r²SCAN predicts that cubic In₈IrO₈ [Fm3̄m, #225] has a magnetization of 0.043 T and an electron spin polarisation at εF of -99 %.
r²SCAN gives cubic WFe₃ [Fm3̄m, #225] a magnetization of 1.50 T and an electron spin polarisation at εF of 30 %.
r²SCAN gives Fe2Pt9Au [P4/mmm] a magnetization of 0.64 T and an electron spin polarisation at εF of -6 %.
r²SCAN gives tetragonal Fe₂MnAl [P4/mmm, #123] a magnetization of 0.86 T and an electron spin polarisation at εF of -18 %. As measured, Fe2MnAl (Fm-3m) has a saturation moment per atom of 0.33 μB (spontaneous magnetisation).
r²SCAN predicts that orthorhombic Ba₂MgAlSi₂ [Ibam, #72] has a magnetization of 0.048 T and an electron spin polarisation at εF of 70 %.
r²SCAN+U predicts that monoclinic MnRhPuO₆ [C2/c, #15] has a magnetization of 0.68 T.
r²SCAN+U gives CoPd2F9 [C2] a magnetization of 0.16 T.
r²SCAN predicts that orthorhombic Fe₄Ni₃Pt₄ [Immm, #71] has a magnetization of 1.30 T and an electron spin polarisation at εF of -56 %.
r²SCAN gives hexagonal FePt₃O₈ [P6₃mc, #186] a magnetization of 0.33 T and an electron spin polarisation at εF of 100 %.
r²SCAN predicts that orthorhombic Sc₃Nb [Pmm2, #25] has a magnetization of 0.086 T and an electron spin polarisation at εF of -19 %.
r²SCAN predicts that cubic Fe₂PtGa [F4̄3m, #216] has a magnetization of 1.22 T and an electron spin polarisation at εF of -30 %.
r²SCAN predicts that tetragonal Ni₂IrSn [P4/mmm, #123] has a magnetization of 0.19 T and an electron spin polarisation at εF of -19 %.
r²SCAN predicts that orthorhombic WMo₂MnB₄ [Amm2, #38] has a magnetization of 0.35 T and an electron spin polarisation at εF of -5 %.
r²SCAN gives tetragonal Y₂ScAgC [P4/mmm, #123] a magnetization of 0.078 T and an electron spin polarisation at εF of -30 %.
r²SCAN gives Zr3WFe8 [R3m] a magnetization of 1.12 T and an electron spin polarisation at εF of 10 %.
r²SCAN gives tetragonal Ti₄MnSb₂ [I4/mcm, #140] a magnetization of 0.080 T and an electron spin polarisation at εF of 52 %.
r²SCAN predicts that monoclinic Ag₃HfBr₂F₆ [C2/m, #12] has a magnetization of 0.050 T and an electron spin polarisation at εF of -61 %.
r²SCAN gives orthorhombic Mn₃Pd₂Pt₃ [Cmmm, #65] a magnetization of 0.40 T and an electron spin polarisation at εF of -20 %.
r²SCAN predicts that MnRh3In2 [P-3m1] has a magnetization of 0.59 T and an electron spin polarisation at εF of -7 %.
r²SCAN predicts that SrEuO(BO3) [Pnma] has a magnetization of 0.70 T.
r²SCAN+U predicts that triclinic Th₉PuO₂₀ [P1̄, #2] has a magnetization of 0.11 T.
r²SCAN+U predicts that AgCu2GeF8 [P-1] has a magnetization of 0.074 T and an electron spin polarisation at εF of -100 %.
r²SCAN+rVV10 predicts that monoclinic InVSe₂ [Cm, #8] has a magnetization of 0.25 T.
r²SCAN predicts that tetragonal LuZrSb [I4/mmm, #139] has a magnetization of 0.019 T and an electron spin polarisation at εF of -11 %.